DFT results

According to PBEsol, Li3DyS3 (Pm) (compare: mixture) (remark: 4f levels left out) has a PBEsol equilibrium volume of 18.94 Å³/atom and an energy of formation ΔE_f (GGA-PBEsol) of -1.621 eV atom⁻¹. According to PBE, cesium vanadium telluride (CsVTe3) (P6_3/mmc) has a net magnetic moment μ of 0.00 μ_B/atom. According to r2SCAN, barium copper gallium hydride (BaCuGaH6) (P3m1) has a net magnetic moment μ of 0.00 μ_B/atom. At the r2SCAN+rVV10 level, GeO2 (Pnma) shows a heat of formation of -1.83 eV atom⁻¹. Experiment gives GeO2 (phase not stated) a formation enthalpy of -580 kJ/mol (298 K). At the DFT (HSE06) level, silver nickel fluoride (AgNiF3) (C2/m) (start: HSE06) shows a bandgap of the HSE06 calculation used as input to G0W0 of 2.89 eV. According to r2SCAN+D4, N2S3O2 (C2/c) has a calculated bandgap of 1.55 eV. According to PBE0, SiNF (Pca2_1) has an E_g (PBE0) of 7.84 eV. According to r2SCAN, potassium mercury arsenide (K4HgAs2) (R-3m) has a volume per atom of 38.1 Å³/atom. In the lab, it shows a volume of 37.93 Å³/atom (diffraction).